Computed values

Compound & Space group & Case & lab value & Theory & Remark & Result \\
\hline
Al9In3N2 & P-3m1 & - & - & r2SCAN meta-GGA & - & average volume per atom 17 Å^3/atom \\
dichromium phosphide & Fm-3m & - & - & DFT (PBEsol) & - & bulk elastic modulus 165 GPa \\
WAlO4 & Cmmm & - & WAlO4 (C2/m): volume = 9.78 Å³/atom (diffraction) & r2SCAN meta-GGA & - & average volume per atom 10 Å^3/atom \\
LiRuS3 & R-3 & - & - & r2SCAN+rVV10 & doubtful: it includes the strain energy of another functional's geometry & formation energy -0.6 eV atom⁻¹ \\
MnN2S2 & P-3m1 & - & - & CAM-B3LYP & - & net magnetization 0.6 Bohr magnetons per atom \\
C4Cl6 & C2/m & pressurized to 1.5 GPa & - & HSE06+D3 & - & maximum distance from Cl to its first-shell neighbors 1.761 Å; ΔV/V_0 -22.13 % \\
HfTaGe & I4/mmm & - & - & WC & - & calculated E_g 0.0 eV \\
Mg2SiS4 & P-3m1 & uniaxially strained by +2% along [11-20], zero transverse strain & - & r2SCAN meta-GGA & - & harmonic average of the effective mass of holes over crystal directions 1.939 m0; strain energy per atom 1.885 meV per atom; uniaxial stress (+ tensile, − compressive) 1.560 GPa \\
Mn2Fe3Pd2 & I4mm & - & - & PET-OMat-S (machine-learned potential) & - & average volume per atom 13 Å^3/atom \\
Heusler Co2MnGa & Fm-3m & - & ordered moment = 3 μB (L21, for Mn) & r2SCAN meta-GGA & - & near-Fermi-level density of states (DOS, window half-width ≈ 0.4 eV) 0.794 states/eV per atom; electron spin polarization in an energy window around E_F 7.43 %; max. atomic spin moment m_s 3.049 μB \\
SmNiRuGe2 & I-4m2 & pressurized to 1.5 GPa & - & DFT (PBEsol) & - & net magnetization 1.2 Bohr magnetons per atom \\
Hf2NbAl & Cmcm & -2% uniaxial strain along [001] & - & r2SCAN meta-GGA & - & near-Fermi-level density of states (DOS, window half-width ≈ 0.2 eV) 0.766 states/eV per atom; strain energy per atom 4.084 meV per atom; uniaxial stress (+ tensile, − compressive) -3.209 GPa \\
Cs2LiNF6 & Fm-3m & - & - & HSE06 hybrid DFT & - & average volume per atom 15 Å^3/atom \\
orthorhombic lead(II) oxide & - & -1.6% uniaxial strain parallel to [001] & unstrained PbO (massicot (β), Pbcm): band gap = 2.8 eV (approximate value) & MGGAC & - & calculated E_g 2.7 eV \\
In2AlPAs2 & Pm & - & - & r2SCAN+rVV10 & - & harmonic average of the effective mass of holes over crystal directions 0.156 m0 \\
CaZrSeO6 & P312 & -1.6% biaxial strain in the (11-20) plane & - & SCAN+rVV10 & - & calculated E_g 2.6 eV \\
Be2CuScTe4 & Aem2 & - & - & HSE06 hybrid DFT & - & average volume per atom 26 Å^3/atom \\
Mn5Ge & R32 & - & - & r2SCAN meta-GGA & not the ground state; doubtful & stiffness matrix element C44 70.70 GPa; Voigt-Reuss-Hill Poisson ratio ν_VRH 0.209; longitudinal wave velocity of the polycrystalline aggregate 4.863 km/s; polycrystalline transverse sound velocity 2.950 km/s; Debye temperature (elastic) 397.2 K \\
ordered Zn0.5Mg0.5Se & P1 & - & - & GW (G0W0 from r2SCAN) & - & calculated E_g 3.3 eV \\
CuSc4MnSe8 & R3m & - & - & PET-OMat-S (machine-learned potential) & - & lowest optical phonon frequency at Γ (imaginary shown as negative) 55.81 cm-1 \\
InGa7Se5S3 & P3m1 & -4.5% (0001) biaxial strain, out-of-plane dimension fixed & - & HSE06+D3 & - & calculated direct band gap 2.933 eV; strain energy per atom 44.53 meV per atom; mean in-plane stress σ_∥ (positive = tensile) -8.188 GPa \\
TiReSe4 & - & atomically thin sheet & - & DFT (PBEsol) & - & near-Fermi-level density of states (DOS, window half-width ≈ 0.2 eV) 0.433 states/eV per atom \\
V3SnGe5 & C2 & - & - & HSE06 hybrid DFT & - & average volume per atom 15 Å^3/atom \\
Ti4W5 & P-3m1 & +2% biaxial strain in the (10-10) plane, other dimensions held & - & HSE03 & - & near-Fermi-level density of states (DOS, window half-width ≈ 0.2 eV) 1.023 states/eV per atom; strain energy per atom 17.30 meV per atom; mean in-plane stress σ_∥ (positive = tensile) 8.208 GPa \\